SevenNet-0 (machine-learned potential) run on Cu3TeS3Cl in #160, (11-20) in-plane biaxial strain of -0.5% finished: cell volume per atom = 20.4 Å^3/atom [measured: unstrained Cu3TeS3Cl (R3m): volume = 20.34 Å³/atom (293 K, diffraction)]